{"compound": "La3N4Y", "space_group": "Pm-3m", "method": "DFT (PBE)", "calculated energy band gap [eV]": 0.00}
{"compound": "orthorhombic germanium(II) selenide", "system": "two-dimensional (2D) nanosheet, 4 layers", "experimental value": "GeSe (Pnma): band gap = 1.26 eV (nanostructure, 4 layers, diffuse reflectance)", "method": "HSE06@PBE", "calculated energy band gap [eV]": 1.40}
{"compound": "AsCuSiZr (100) surface", "space_group": "P4/nmm", "system": "9.1 Å film", "method": "RPBE", "calculated energy band gap [eV]": 0.00}
{"compound": "rock-salt YBi", "space_group": "Fm-3m", "experimental value": "band gap = 0 eV (metallic, no gap)", "method": "DFT (LDA)", "calculated energy band gap [eV]": 0.00}
{"compound": "As2Ga2InSb", "space_group": "P3m1", "method": "DFT (LDA)", "calculated energy band gap [eV]": 0.00}
{"compound": "Ag2InGaSe4", "space_group": "I-4", "system": "(100) surface, 6.0 Å film", "experimental value": "bulk AgGa0.5In0.5Se2 (alloy, I-42d): band gap = 1.4 eV (optical transmission edge)", "method": "HSE06@PBE", "calculated energy band gap [eV]": 1.54}
{"compound": "mercury(II) sulfate (100) surface", "space_group": "Pmn21", "system": "16.4 Å film", "experimental value": "bulk HgSO4 (Pmn21): band gap = 4.13 eV (298 K, UV-Vis-NIR transmittance)", "method": "DFT (PBEsol)", "remark": "doubtful", "calculated energy band gap [eV]": 1.48}
{"compound": "Ti2Zr (10-10) surface", "space_group": "P6/mmm", "system": "8.1 Å film", "method": "DFT (PBE)", "calculated energy band gap [eV]": 0.00}
{"compound": "O6Pb2SnTi", "space_group": "Fm-3m", "method": "PBE+U", "calculated energy band gap [eV]": 2.52}
{"compound": "AlN5Sc4 (010) surface", "space_group": "Immm", "system": "4.4 Å film", "method": "DFT (PBE)", "calculated energy band gap [eV]": 0.80}
{"compound": "MgO3Zn2", "space_group": "Cm", "experimental value": "MgO3Zn2 (alloy, P63mc): band gap = 3.99 eV (film, optical transmission)", "method": "HSE06@PBE", "calculated energy band gap [eV]": 3.35}
{"compound": "3R-molybdenum(IV) selenide", "space_group": "R3m", "system": "two-dimensional (2D) nanosheet, 1 layer", "experimental value": "MoSe2 (3-layer polytype, R3m): optical gap = 1.4 eV (nanostructure, 2 layers, 4 K, photoluminescence)", "method": "rev-vdW-DF2", "calculated energy band gap [eV]": 1.45}
{"compound": "gold dioxide", "system": "(001) thin film, about 7 Å thick, with Sb for the outermost Au", "method": "DFT (PBEsol)", "calculated energy band gap [eV]": 0.00}
{"compound": "CSi4", "space_group": "C2/m", "system": "(110) surface, 7.1 Å film", "experimental value": "Si0.8C0.2 (alloy, amorphous): band gap = 2.0 eV (film, plasma-deposited from SiH4 and C2H4)", "method": "DFT (PBE)", "calculated energy band gap [eV]": 0.00}
{"compound": "C3Ta3Ti (11-20) surface", "space_group": "R3m", "system": "6.1 Å film", "method": "DFT (LDA)", "calculated energy band gap [eV]": 0.00}
{"compound": "Al2Ca3GaSb (100) surface", "space_group": "Imm2", "system": "10.8 Å film", "method": "DFT (PBE)", "calculated energy band gap [eV]": 0.00}
{"compound": "S4Se3TeZr4", "system": "two-dimensional (2D) nanosheet", "method": "hybrid DFT (HSE06)", "calculated energy band gap [eV]": 0.91}
{"compound": "FeMnP2Te6", "space_group": "R3", "system": "two-dimensional (2D) nanosheet, 2 layers", "method": "DFT (LDA)", "calculated energy band gap [eV]": 0.00}
{"compound": "γ-CuI", "space_group": "F-43m", "system": "(110) surface, 18.9 Å film", "experimental value": "bulk CuI (F-43m): band gap = 3.0 eV", "method": "HSE03", "calculated energy band gap [eV]": 2.62}
{"compound": "Mg3STe2 (11-20) surface", "space_group": "P3m1", "system": "10.9 Å film", "method": "DFT (PBEsol)", "calculated energy band gap [eV]": 2.26}
{"compound": "HfLa2O7Zr", "space_group": "Imma", "method": "hybrid DFT (HSE06)", "calculated energy band gap [eV]": 5.70}
{"compound": "MoSi4W", "system": "(100) thin film, about 8 Å thick ({001} on the underlying tetragonal axes), with As for the outermost Si", "method": "WC", "calculated energy band gap [eV]": 0.00}
{"compound": "Mn2Ni9Pt", "space_group": "Cmmm", "method": "DFT (PBEsol)", "calculated energy band gap [eV]": 0.00}
{"compound": "wurtzite magnesium selenide (11-20) surface", "system": "4.2 Å film", "experimental value": "bulk MgSe (zinc blende, F-43m): band gap = 4.05 eV (300 K)", "method": "PBEsol+D3", "calculated energy band gap [eV]": 3.13}